When intermetallic Sc3Ru2 (space group #176) is calculated with PET-MAD-S 1.6 (machine-learned potential), the bulk modulus is 103 GPa.
We ran DFT-PBEsol on wurtzite CdTe (space group P63mc) (remark: without LO-TO splitting) and found that its highest Γ-point phonon frequency is 144 cm^-1. In experiments on CdTe (F-43m), the highest zone-centre phonon is 141 cm⁻¹ (Raman scattering).
When ScSi2TaO8 (space group #119) ((110)-plane biaxial strain: +1.5%) is calculated with DFT-PBEsol, the average electron effective mass is 1.41 m_0.
When CuZnTi2O6 (space group R3) is calculated with PBE+U (remark: doubtful), the magnetic moment is 0.10 μ_B/atom.
We ran MS2 on In2Cu2S3Se (space group #5) (remark: doubtful: it includes the strain energy of another functional's geometry) and found that its formation energy is -0.45 eV per atom.
When SiMoN2Br4 (space group Amm2) is calculated with HSE06@PBE, the calculated direct band gap is 3.048 eV.
We ran DFT-HSE06 on In2ScGaO6 (space group P-6m2) (on the lattice of In2ScAlO6) and found that its calculated band gap E_g is 3.73 eV.
When S (space group #152) is calculated with DFT-PBE (remark: doubtful: it relaxed to a cell whose proportions differ from the given one's by over 8%), the lowest ω_opt(Γ) (< 0 if imaginary) is 54.78 cm^-1.
When strontium lead zirconium oxide (SrPbZr2O6) (space group #25) is calculated with DFT (LDA) (remark: doubtful: it includes the strain energy of another functional's geometry), the formation energy is -3.20 eV per atom.
When InBPSb (space group #160) is calculated with PET-OMAD-S (machine-learned potential), the cell volume per atom is 21.4 Å³ per atom.
When Hf2ZrNbO8 (space group Pmm2) (+1.5% uniaxial strain along [100]) is calculated with DFT (LDA) (remark: doubtful), the near-Fermi-level density of states (DOS, window half-width ≈ 0.4 eV) is 0.257 states/eV per atom.
When Li2NbTaO6 (space group R3) is calculated with DFT (LDA), the cell volume per atom is 10.7 Å³ per atom.